First-principles data

Compound; Space group; Case; Functional; Remark; Calculated VBM–CBM gap [eV]; experimental value
NaZnCO₃F; #187; -; vdW-DF-cx; -; 1.98; -
TiSiC2; P63mc; -; GW (G0W0@PBEsol); -; 1.61; -
hafnium orthosilicate (HfSiO₄); #36; -; PBEsol; -; 4.91; HfSiO4 (amorphous): band gap = 6.0 eV
copper zinc tin sulfide (Cu₂ZnSnS₄); #31; -; LDA; -; 0.15; -
ReRu₄Ir₃; #156; -1% biaxial strain in the (11-20) plane; PBEsol; -; 0.00; -
TaNb₂P₃; #139; -; PBEsol; -; 0.00; -
HInO2; Pmn21; -3.6% biaxial strain in the (001) plane; GW (G0W0@PBE); -; 3.30; HInO2 (Pmn21): optical gap = 3.7 eV (at an unstated temperature, by diffuse reflectance, on a powder)
HfSnO4; Pmmn; at 8 GPa; LDA; -; 2.15; -
YIn2GaO6; R3; on the lattice of ScIn2GaO6; mBJ; -; 4.47; -
NiAs-type SnCu; P63/mmc; -1.5% uniaxial strain along [0001]; PBEsol; -; 0.00; -
cubic lanthanum aluminum oxide; #221; -2% biaxial strain in the (111) plane; PBE; -; 3.48; unstrained LaAlO3 (R-3c): band gap = 5.6 eV (single crystal, optical measurement)
elemental silver (Ag); #225; +1.2% uniaxial strain along [110]; PBEsol; -; 0.00; unstrained Ag (Fm-3m): band gap = 0 eV (a metal, no gap)
Al₇P₃As₂Sb₂; #160; -; r²SCAN; -; 0.62; -
Pd₃PtSe₄S₄; #2; +3% biaxial strain in the (001) plane, other dimensions held; HSE06; doubtful: the step to a band edge, which was taken from another method's bands, may not hold here; 0.27; -
MgZnO2; Cm; Cm order with 50% unlike pairs; PBE+D3(BJ); -; 1.96; Mg0.5Zn0.5O (alloy): band gap = 4.5 eV (film, metastable solid solution)
Hg₂Cd₄Se₅Te; #156; on the lattice of Hg2Zn4Se5Te; HSE06; -; 0.33; -
β-silicon nitride; -; -2.4% biaxial strain in the (0001) plane, other dimensions held; HSE06@PBE; -; 5.57; unstrained Si3N4 (amorphous): band gap = 5.0 eV (stoichiometric)
Sn₃Pb₃SeS₂Te₃; #8; -; HSE06@PBE; -; 0.56; -
AlVGeN; #187; at 1.5 GPa; LDA; -; 0.00; -
Na12Au2CuAgO8; Amm2; -1% biaxial strain in the (001) plane; HSEsol; -; 2.96; -
ordered Sc₀.₅Ga₀.₅BN₂; #111; -; PBEsol0; -; 4.26; -
InGaPAs; R3m; +3.6% biaxial strain in the (0001) plane; r²SCAN; -; 0.35; -
ScInAl2N4; Pm; -; GW (G0W0@PBE); -; 3.27; -
magnesia (MgO); #225; -; r²SCAN; -; 5.29; band gap = 8.0 eV (rock-salt, approximate value)